LAK predicts that ferric titanate (Cmc21) (under uniaxial strain of +3% in the [100] direction) has a magnetic moment of 0.0 μB/atom. rSCAN predicts that Ti2Zn3Sb4 (P-43m) (at 1 GPa) has a magnetic moment of 0.2 μB/atom. LDA predicts that TiCo2Al (P4/mmm) has a magnetic moment of 0.0 μB/atom. Measurements on TiCo2Al (Fm-3m) find a saturation moment per atom of 0.1875 μB (5 K, SQUID magnetometry). PBEsol gives FeAgSi2 (Pmn21) (at 6 GPa) a magnetic moment of 0.2 μB/atom.